Computed values

Ni₂PdWGe₂ (P4mm, tetragonal) was studied in GGA-PBEsol, where its elastic constant C33 equals 327.1 GPa, its elastic constant C44 equals 52.20 GPa, its Poisson's ratio (Hill average) equals 0.369, its longitudinal speed of sound in a polycrystal equals 5.022 km/s, its transverse speed of sound in a polycrystal equals 2.287 km/s and its elastic Debye temperature equals 323.3 K. Within r2SCAN meta-GGA, ZrSiSe (P4/nmm, tetragonal) is found to have a shear modulus (Hill average) of 61.98 GPa, a Young's modulus (Hill average) of 145.5 GPa, an elastic constant C11 of 242.8 GPa, an elastic constant C12 of 55.39 GPa, an elastic constant C13 of 52.96 GPa and an elastic constant C33 of 52.92 GPa. Within PET-OMat-S (machine-learned potential), AlGaInSb₃ (Pmm2, orthorhombic) is found to have a lowest optical phonon at the zone centre (negative if imaginary) of 34.64 cm⁻¹, a mean lattice thermal conductivity at 300 K of 10.66 W/(m K) and a mean lattice thermal conductivity at 300 K with a single isotope of each element of 10.73 W/(m K). RuOsSrO₆ (P312, trigonal) was studied in GGA-PBEsol, where its volume equals 13.6 Å³ per atom. rock-salt TiC (Fm-3m) was studied in GGA-PBEsol (remark: without LO-TO splitting), where its highest zone-center phonon equals 541 cm⁻¹. Within r2SCAN meta-GGA, Al₂Ga₂In₃As₇ (R3m, rhombohedral) is found to have a density of 5.002 g/cm³, a mean distance to the nearest neighbour of 2.492 Å, a lattice constant a of 4.141 Å, a lattice constant c of 71.23 Å and a mean distance from the As site to its 4 nearest neighbours of 2.540 Å. In experiments on unstrained Nb2CaO6 (Pbcn), the volume is 12.41 Å³/atom (diffraction). Within HSEsol, Nb₂CaO₆ (C2/m, monoclinic) (-0.5% (001) biaxial strain) is found to have a volume of 13.4 Å³ per atom. In experiments on ZnO (P63mc), the highest zone-centre phonon is 551.7 cm⁻¹ (single crystal, 10 K, inelastic neutron scattering). Within PET-OMAD-S (machine-learned potential), ZnO (R3m, rhombohedral) (remark: without LO-TO splitting) is found to have a highest zone-center phonon of 534 cm⁻¹. Pd₂ScZn₂ (C2/m, monoclinic) was studied in GGA-PBEsol, where its formation energy equals -0.63 eV per atom. Within GGA-PBEsol, La4In4SeS (C2/m) is found to have a formation energy of -1.13 eV per atom. Within HSE06+D3(BJ), ThK₂I₂Br₄ (C2/m, monoclinic) is found to have a volume of 40.5 Å³ per atom. Al₂ZnSeTe₃ (P1, triclinic) (ε_[001] = -0.75%, uniaxial) was studied in RS-DDH, where its calculated band gap equals 2.54 eV. ordered Na₁.₅Li₀.₅Te (P-4m2, tetragonal) was studied in rSCAN (remark: doubtful: it includes the strain energy of another functional's geometry), where its formation energy equals -1.10 eV per atom. Within r2SCAN meta-GGA, InTaO₂ (R-3m, rhombohedral) is found to have a density of states within about 0.2 eV of the Fermi level of 0.435 states/eV per atom and a mean Fermi velocity of 5.772 10⁵ m/s. Within evGW0@PBEsol, ordered VCoSi₀.₂₅Ge₀.₇₅ (P-43m, cubic) is found to have a calculated band gap of 1.01 eV. TiAs (P6₃/mmc, hexagonal) (ε_[11-20] = +4.5%, uniaxial) was studied in GGA-PBEsol, where its phonon-limited resistivity at 300 K equals 38.0 μΩ cm.